{"formula": "FeP2Ta6", "sg": "P-62m, #189", "xc": "HSE12s+SOC", "volume [Å3/atom]": 15.5}
{"formula": "Fe4GaOs2Sn", "sg": "Amm2, #38", "case": "(010) biaxial strain, ε = -2.4%", "xc": "GGA-PBEsol", "magnetization M [Bohr magnetons per atom]": 1.15}
{"formula": "As2AuK4Rb", "sg": "R-3m, #166", "xc": "HLE16", "m_e* [m_e]": 0.29}
{"formula": "zincblende mercury sulfide", "xc": "HLE16", "median optical transition energy [eV]": 3.838}
{"formula": "ordered Pt2Ge0.5Si0.5", "sg": "P4/mmm, #123", "xc": "HSE", "calculated band-gap energy [eV]": 0.00}
{"formula": "coronene (C24H12)", "xc": "rVV10", "volume [Å3/atom]": 9.5, "observed": "volume = 9.92 Å³/atom (diffraction)"}
{"formula": "HfLuN4Zr2", "sg": "P2/m, #10", "xc": "GGA-PBEsol", "density of states N(E) averaged over approximately E_F ± 0.2 eV [states/eV per atom]": 0.272, "VRH shear modulus G [GPa]": 169.5, "Hill-averaged Young's modulus [GPa]": 415.6, "isotropic Poisson ratio (VRH)": 0.226, "polycrystalline longitudinal sound velocity [km/s]": 6.812, "transverse wave speed c_T in a polycrystalline solid [km/s]": 4.054}
{"formula": "C4H9NO2S", "sg": "P-1, #2", "xc": "HSE06+D3", "unit cell dimension a [Å]": 5.137, "cell parameter along the b axis [Å]": 5.460, "c-axis length [Å]": 11.31, "theoretical density [g cm⁻³]": 1.528, "avg. NN distance r_NN [Å]": 1.136, "observed": "a = 5.195, b = 5.504, c = 11.427 Å (single crystal, 295 K, single-crystal X-ray diffraction, on the paper's own axes)"}
{"formula": "Al2Cd2SeTe4", "sg": "P-3m1, #164", "xc": "HSE06+D3(BJ)", "calculated minimum direct band gap [eV]": 1.064}
{"formula": "Au5Mn3", "sg": "Cmmm, #65", "case": "at p = 6 GPa", "xc": "r²SCAN", "volume [Å3/atom]": 16.2}
{"formula": "BaBiFMg", "sg": "P4/nmm, #129", "xc": "GGA-PBEsol", "remark": "doubtful", "hole effective mass m_h* harmonically averaged over directions [m_e]": 0.330}
{"formula": "TiW2Mo4Al", "sg": "R3m", "case": "-1% uniaxial strain along [0001]", "xc": "EAM (force field)", "E_strain [meV per atom]": 1.331, "tension-positive uniaxial stress [GPa]": -2.648}
{"formula": "BaMo2O8Pb", "sg": "I-4, #82", "xc": "r²SCAN", "m_e* [m_e]": 1.36}
{"formula": "CuIr", "sg": "I4_1/amd, #141", "xc": "r²SCAN", "incompressibility [GPa]": 262}
{"formula": "Co2Fe2Mn3", "sg": "Fmmm, #69", "case": "+2.4% [001] uniaxial strain", "xc": "r²SCAN", "density of states N(E) averaged over approximately E_F ± 0.2 eV [states/eV per atom]": 0.628, "spin polarization P close to the Fermi level [%]": -52.50, "highest spin magnetic moment among all atomic sites [Bohr magnetons]": 3.698, "E_strain [meV per atom]": 4.692, "tension-positive uniaxial stress [GPa]": 4.891}
{"formula": "IrNb2Ru5", "sg": "Pmmm, #47", "xc": "GGA-PBEsol", "density of states N(E) averaged over approximately E_F ± 0.2 eV [states/eV per atom]": 1.032}